kesterite-type ZnCu2GeTe4, B at the Zn position, 1 in 5
functional: MS0
remark: doubtful: it includes the strain energy of another functional's geometry
substitution energy: 2.37 eV

ZnCu2Au(1 1 0) surface (Pmm2, #25), 6.5 Å film
functional: r2SCAN meta-GGA
remark: doubtful
electronic density of states near the Fermi level (within about 0.2 eV): 0.361 states/eV per atom

ZrHf2Se6 (C2/m, #12), two-dimensional crystal, 2 layers
functional: r2SCAN+rVV10
calculated direct band gap: 0.907 eV

La4GeP2 (Cmcm, #63)
functional: vdW-DF3-opt2
electronic density of states near the Fermi level (within about 0.4 eV): 0.699 states/eV per atom

CuAu8Ge2 (C2/m, #12), neutral antisite Cu on the Ge sublattice, 33-atom cell, from the pure elements
functional: r2SCAN+SOC
remark: doubtful: it includes the strain energy of another functional's geometry
E_form: -0.46 eV

Ga2Ca2Sr (P4/mbm, #127), La at the Sr position, 1 in 6
functional: HSE06 hybrid DFT
electronic density of states near the Fermi level (within about 0.4 eV): 0.563 states/eV per atom

Ni2TiHf(11-20) surface (R-3m, #166), 4.1 Å film
functional: MGGAC
WF: 3.79 eV

stannite SnCdCu2S4 (I-42m, #121), Ag at the Cu position, 1 in 8
functional: r2SCAN meta-GGA
length of lattice vector a: 5.617 Å
unit-cell parameter c: 10.95 Å
average bond length at the dopant site (4 nearest neighbors): 2.513 Å
ΔV/V (per-atom volumes): 1.807 %

BaCoO2 (P3121), (10-10) surface, 6.6 Å film
functional: rigid-ion Morse (force field)
E_surf: 1.09 J/m²

SnGe6Se3Te4 (Cm, #8), neutral vacancy on the Se sublattice (site 1 of 3), 42-atom cell, from the pure elements
functional: vdW-DF-cx
remark: doubtful: it includes the strain energy of another functional's geometry
E_form: 2.91 eV

Nb4Ta3(1 1 0) surface (I4/mmm, #139), 4.6 Å film
functional: HSE06 hybrid DFT
WF: 4.51 eV

InMg2Ba6(1 0 0) surface (Fmmm, #69), 12.1 Å film
functional: HSE06 hybrid DFT
electronic density of states near the Fermi level (within about 0.2 eV): 0.879 states/eV per atom

ZnAuY2 (Fm-3m, #225), neutral antisite Zn on the Au sublattice, 32-atom cell
functional: r2SCAN meta-GGA
mean outward relaxation of the nearest neighbours around the defect: 0.003 Å
maximum change in position of a host atom: 0.041 Å

Sn2Ir2Ba (I4/mmm, #139), neutral vacancy on the Ba sublattice, 25-atom cell, from the pure elements
functional: MS-B86bl
remark: doubtful: it includes the strain energy of another functional's geometry
E_form: 3.16 eV

Pt2Ir, thin film exposing the (10-10) face, about 12 Å thick ({211} on the underlying cubic axes), with Ag for the outermost Pt
functional: r2SCAN meta-GGA
electronic density of states near the Fermi level (within about 0.2 eV): 1.101 states/eV per atom

3R-GaAgO2, Ru at the Ga position, 1 in 7
functional: r2SCAN meta-GGA
calculated maximum bandgap in the neighbourhood of the Fermi energy: 0.381 eV
calculated ε(lowest unoccupied) − ε(highest occupied): 0.225 eV
lab value: undoped GaAgO2 (3-layer polytype, R-3m): band gap 2.5 eV (powder, diffuse reflectance)

δ′-Ti2N (I41/amd, #141), Mo at the Ti position, 1 in 20
functional: r2SCAN meta-GGA
electronic density of states near the Fermi level (within about 0.4 eV): 0.487 states/eV per atom

Mo7Nb (P4/mmm, #123)
functional: mTASK
electronic density of states near the Fermi level (within about 0.4 eV): 0.461 states/eV per atom

RuBa2NaO6(1 1 0) surface (Fm-3m, #225), 5.8 Å film
functional: HSE06 hybrid DFT
VBM depth below vacuum: 5.59 eV

Ni4CoFe2 (I4/mmm, #139)
functional: r2SCAN meta-GGA
magnetic moment: 1.45 Bohr magnetons per atom

AuPd9Ta2 (P4/mmm, #123), neutral vacancy on the Ta sublattice, 24-atom cell
functional: r2SCAN meta-GGA
mean outward relaxation of the nearest neighbours around the defect: -0.003 Å
maximum change in position of a host atom: 0.170 Å

Ni2ZrSi2(1 0 0) surface (I4/mmm, #139), 7.5 Å film
functional: r2SCAN+rVV10
calculated bandgap: 0.00 eV

Ga7P2As3Sb2 (P1), neutral Sb vacancy (site 1 of 2), 28-atom cell
functional: HSE06 hybrid DFT
calculated ε(lowest unoccupied) − ε(highest occupied): 0.000 eV

PdY2Se (R-3m, #166), Cl at the Se position, 1 in 7
functional: r2SCAN meta-GGA
electronic density of states near the Fermi level (within about 0.4 eV): 0.594 states/eV per atom

RuVMoZr3Si3 (Pm, #6)
functional: DFT-LDA
remark: doubtful: it includes the strain energy of another functional's geometry
ΔE_f: -0.76 eV atom⁻¹

Zn2Ag2Ba(1 0 0) surface (I4/mmm, #139), 9.4 Å film
functional: WC
WF: 2.93 eV

PbMnTeO6(11-20) surface (P312, #149), 7.7 Å film
functional: HSE06 hybrid DFT
remark: not the ground state
CBM depth below vacuum: 4.87 eV

In2PdPtBa(1 0 0) surface (P4/nmm, #129), 7.1 Å film
functional: MS0
remark: doubtful: the cells may differ in a second way, such as a distortion that only some of them made, so their differences needn't come from the stated change
WF: 3.53 eV

Mo2Zn, (10-10) film, about 12 Å thick ({211} on the underlying cubic axes), with W for the outermost Mo
functional: r2SCAN meta-GGA
WF: 4.10 eV

Au4In3Sb3 (P3m1)
functional: r2SCAN meta-GGA
ΔE_f: -0.12 eV atom⁻¹

Zr7C2N5 (C2/m, #12)
functional: DFT-LDA
electronic density of states near the Fermi level (within about 0.4 eV): 0.278 states/eV per atom

Zr2TiMoC4 (R3m), Ge substituting for C (next to 3 Mo and 3 Zr), 1 in 16
functional: r2SCAN+SOC
remark: doubtful: the cell, or its vacuum, may be too small for this result
electronic density of states near the Fermi level (within about 0.4 eV): 0.207 states/eV per atom